Simulation summary

Crystal; Symmetry; System; Functional; Remark; Result; measured
chalcopyrite NaPN2; I-42d; (110) surface, 10.5 Å film; HSE06+D3(BJ)-ATM; -; calculated band gap E_g 4.36 eV; -
PdAuAg6; P4/mmm; neutral silver antisite on the gold site (AgAu), supercell size: 32 atoms, reference: pure elements; WC; doubtful: it includes the strain energy of another functional's geometry; energy of formation 0.16 eV; -
TiSiO4 (titanium orthosilicate); Cmmm; (100) facet, 6.3 Å slab; MACE-MPA-0 (machine-learned potential); -; surface formation energy 0.38 J m⁻²; -
MgZnO2; Pmc21; (010) facet, 11.2 Å slab; revPBE+D3(BJ); -; EA 3.22 eV; -
CaCd2P2; P-3m1; carbon-on-phosphorus substitution (CP), 1 in every 12 substituted; PBE+D3(BJ); doubtful: it includes the strain energy of another functional's geometry; ΔE_sub 3.79 eV; -
IrAl3; Pm-3m; -; MACE-MPA-0 (machine-learned potential); -; formation enthalpy -0.46 eV per atom; -
SrCdSi3; I4mm; (100) facet, 7.0 Å slab; r2SCAN+D4; doubtful: it includes the strain energy of another functional's geometry; surface formation energy 0.60 J m⁻²; -
TiTaSi4; F222; neutral vacant tantalum site (VTa), simulation box of 36 atoms; GGA-PBE; -; density of states within about 0.4 eV of the Fermi energy 0.339 states/eV per atom; -
HfZrCl8; P2; -; rev-vdW-DF2; doubtful: it includes the strain energy of another functional's geometry; E_mix (ref. HfCl4 and ZrCl4, both P2/c) -0.174 meV per atom; -
HfWTi2O8; Cmm2; In substituting for Ti (site 2 of 2), 1 in 4; GGA-PBEsol; -; "unit-cell edge length a 6.638 Å; cell length b 6.744 Å; c-axis lattice parameter 6.135 Å; doped-site bond distance d_avg, averaged over the 6 nearest neighbours 2.160 Å; volume change per atom 2.795 %"; -
Cd4ZnSe4S; Cm; -; GGA-PBEsol; -; atomic volume 26.0 A^3/atom; -
Li2AlGaC2; P-4m2; -; GGA-PBEsol; -; "mass density 3.769 g cm⁻³; mean NN distance 2.121 Å; average distance between Al and its 4 nearest neighbours 2.108 Å"; -
SnGeSi; P-3m1; boron-on-silicon substitution (BSi), 1 in every 8 substituted; GGA-PBEsol; -; "unit-cell edge length a 4.074 Å; c-axis lattice parameter 10.22 Å; doped-site bond distance d_avg, averaged over the 4 nearest neighbours 2.179 Å; volume change per atom -3.702 %"; -
ilmenite-type magnesium metastannate; R-3; (0001) facet, 9.4 Å slab; GGA-PBEsol; -; EA 3.11 eV; -
face-centered cubic nickel; -; (110) facet, 7.3 Å slab; GGA-PBEsol; -; "density of states within about 0.2 eV of the Fermi energy 1.771 states/eV per atom; electron spin polarization in an energy window around E_F -82.70 %; largest atomic spin magnetic moment 0.801 Bohr magnetons"; -
AlTaO4; Cmmm; -; r²SCAN; -; electron effective mass 0.88 m_0; -
Pt6STe5; Cm; (010) facet, 5.8 Å slab; GGA-PBEsol; -; work function 4.65 eV; -
CrSi2-type HfSn2; -; (0001) facet, 7.6 Å slab; GGA-PBE; -; density of states within about 0.2 eV of the Fermi energy 0.811 states/eV per atom; -
Mg5ZnO6; C2/m; fluorine-on-oxygen substitution (FO) (next to 4 Mg and 2 Zn), 1 in every 12 substituted; GGA-PBEsol; -; "calculated largest energy gap near the Fermi level 2.803 eV; calculated HOMO-LUMO gap 0.000 eV"; -
BiSbSeTe2; -; magnesium-on-bismuth substitution (MgBi) in a sheet, 1 in every 4 substituted; LDA; doubtful; work function 5.25 eV; -
γ-GaSe; R3m; sheet, 1 layer; HSE06@PBE; -; EA 3.45 eV; GaSe (phase not stated): electron affinity 3.35 eV
HfO2 (hafnium oxide); P-3m1; arsenic-on-oxygen substitution (AsO), 1 in every 18 substituted; PBE+D3(BJ); -; ΔE_sub 6.49 eV; -
ScGaAl2N4; Cm; (010) facet, 4.9 Å slab; MACE-MPA-0 (machine-learned potential); -; surface formation energy 1.64 J m⁻²; -
MoRe3S4Te4; R3m; neutral vacant tellurium site (VTe) (next to 3 Re), supercell size: 24 atoms, reference: pure elements; SevenNet-0 (machine-learned potential); -; energy of formation 1.19 eV; -
Ti2Br3Cl5; P1; -; PBE+D3(BJ); -; mean nearest-neighbour (NN) separation for bromine 2.398 Å; -
NbWSe4; -; atomically thin sheet; r²SCAN; -; work function 5.50 eV; -
Ta2VC3; I4/mmm; (110) facet, 4.4 Å slab; GGA-PBEsol; -; work function 3.55 eV; -
Ru2PtCoAl2; P4mm; (110) surface, 6.2 Å film; GGA-PBE; -; work function 4.85 eV; -
SrLa; P-6m2; (11-20) facet, 9.6 Å slab; GGA-PBE; doubtful: it includes the strain energy of another functional's geometry; surface formation energy 0.53 J m⁻²; -
InGaAlAs3; -; (010) film, about 10 Å thick ({100} on the underlying tetragonal axes); GGA-PBE; -; "unit-cell edge length a 4.160 Å; cell length b 17.68 Å; mean NN distance 2.511 Å; thickness between the outermost atoms 8.986 Å"; -
Ge2SSe; Pmc21; sheet, 2 layers; HSE06; -; calculated band gap E_g 1.83 eV; bulk Ge2SSe (alloy, Pnma): band gap 1.38 eV (polarised absorption and photoreflectance)
6H-zinc sulfide; -; -; PBE0@PBE; -; "calculated largest energy gap near the Fermi level 4.204 eV; calculated HOMO-LUMO gap 4.204 eV"; band gap 3.84 eV (6H)